First-principles data

compound, space group, case, method, remark, result, measured
TiSi2-type TiGe₂(001) surface, -, d_slab = 11.0 Å, DFT-PBE, -, electron work function 4.10 eV, -
BiSb3Se4Te2, Pm, "sheet, 1 layer", DFT-r2SCAN, -, average electron effective mass 0.12 m_e, -
wurtzite Si₀.₅Ge₀.₅, P6₃mc, "Si_Ge×, supercell of 36 atoms, under silicon-rich conditions", DFT-r2SCAN, -, formation enthalpy 0.03 eV, -
NbSSe, -, "Bi_Se in a sheet, 1 out of 12", DFT-PBE, doubtful, electron work function 5.28 eV, -
zinc-blende NbN(110) surface, -, d_slab = 11.8 Å, DFT-PBE, -, computed band gap 0.00 eV, "bulk NbN (Fm-3m): band gap 0 eV (a metal, no gap)"
MnVO₄(100) surface, Pmn2₁, d_slab = 5.7 Å, MACE-MPA-0 (machine-learned potential), -, specific surface energy 0.53 J m-2, -
HfCoSi, F-43m, "(110) surface, 10.2 Å film", DFT-PBE, -, computed band gap 0.00 eV, -
ScGa₃C₃(112̄0) surface, P6̄m2, d_slab = 6.9 Å, DFT-r2SCAN, -, electron affinity 3.32 eV, -
umangite (Cu₃Se₂), -, "(100) surface plane, d_slab = 12.5 Å", DFT-PBE, -, electron work function 5.27 eV, -
ordered Si₁.₅Ge₁.₅N₄, Pm, "Se_N (site 2 of 8), 12.5% Se doping", DFT-PBEsol, -, lattice parameter along the a axis 8.123 Å; lattice constant b 2.996 Å; c 8.226 Å; mean dopant-site bond length (CN = 3) 2.552 Å; ΔV/V (per-atom volumes) 7.023 %, -
Hf₃C₂N(001) surface, I4/mmm, d_slab = 6.9 Å, LDA (VWN), doubtful: it includes the strain energy of another functional's geometry, specific surface energy 2.22 J m-2, -
SnHf₂SiO₈, Immm, "Sn_Hf×, 36-atom supercell", DFT-PBEsol, -, computed widest DOS gap near the Fermi level EF 2.167 eV; computed occupied-unoccupied gap 2.167 eV, -
C, Fd3̄m, "Al_C, 1 out of 32", DFT-r2SCAN, -, lattice parameter along the a axis 3.625 Å; mean dopant-site bond length (CN = 4) 1.807 Å; ΔV/V (per-atom volumes) 5.816 %, -
PdNiGeSi, -, "(010) film, about 12 Å thick (on the ordered crystal's own axes), with V for the outermost Ge", DFT-PBE, -, DOS near EF (about ±0.2 eV) 0.603 states/eV per atom; spin polarization ratio near the Fermi energy 20.27 %; max. atomic spin moment ms 2.126 Bohr magnetons, -
Ga₃AsSbP, Cm, -, DFT-PBEsol, -, average distance from Sb to its 4 nearest neighbors 2.609 Å; average distance from P to its 4 nearest neighbors 2.385 Å, -
Mg₃Sc(111) surface, Pm3̄m, d_slab = 7.8 Å, DFT-PBEsol, -, specific surface energy 0.96 J m-2, -